Benchmark for LuNiGe2 (Immm)

Volume: calculated: DFT (r2SCAN) 16.83 Å³/atom; DFT (PBE) 17.21 Å³/atom | measured: 16.95 Å³/atom (293 K, diffraction)